First-principles data

formula	space group	system	method	remark	result	measured
Cs2Te	P63/mmc	-	DFT (PBE)	doubtful: it includes the strain energy of another functional's geometry	formation energy per atom -0.97 eV per atom	Cs2Te (Pnma): formation enthalpy -363 kJ/mol (at 298.15 K, by solution calorimetry)
InS	-	sheet, +1.5% uniaxial strain in its plane, at right angles to a shortest lattice vector, other dimensions held	PET-OMAD-S (machine-learned potential)	-	lowest q = 0 optical phonon frequency ν_opt (minus sign if imaginary) 37.06 1/cm	-
Ta2NbN3	P-6m2	+1.6% uniaxial strain along [1-100]	LAK	-	DOS within ~0.2 eV of EF 0.027 states/eV per atom	-
Sn2Pb4Se3Te3	Cm	-	MACE-MPA-0 (machine-learned potential)	-	polycrystalline shear modulus in the Voigt-Reuss-Hill approximation 16.27 GPa; Young's modulus (Voigt–Reuss–Hill average) 41.18 GPa	-
ordered Al0.25Ga0.75Sb	P-43m	-1.2% (110) biaxial strain	DFT (PBE)	-	density ρ 5.081 g/cm^3; average nearest-neighbor distance 2.670 angstrom; shortest Sb–X distance (X in the first shell) 2.669 angstrom; distance from antimony to the furthest atom in its first coordination sphere 2.687 angstrom; strain perpendicular to the (110) plane 0.729 %	-
PtCoNi2Si2	P3m1	-	DFT (PBE)	-	DOS within ~0.2 eV of EF 0.562 states/eV per atom	-
Pd4GeV	P-6m2	-	DFT (PBEsol)	-	DOS within ~0.2 eV of EF 0.966 states/eV per atom; spin polarisation in the vicinity of the Fermi level 38.33 %; highest spin moment of any atom 1.423 μ_B	-
ordered In0.5Al0.5As	F-43m	cell parameters taken from InAlP2	PBE0	-	calculated minimum direct energy gap 2.260 eV	-
Sc2InGaO6	P-6m2	-	mBJ	doubtful	harmonic mean of the directional hole effective masses 1.469 m₀	-
MgSc2C2	P-6m2	+0.5% (0001) biaxial strain	AM05	without LO-TO splitting	highest phonon wavenumber at q = 0 (without LO–TO splitting) 584 1/cm	-
AsAl2BN4	Pm	-	DFT (PBE)	-	average As-site bond length (4 nearest neighbors) 2.059 angstrom	-
MoReSe4	P-6m2	-	DFT-LDA	-	total magnetic moment per atom 0.00 μ_B/atom	-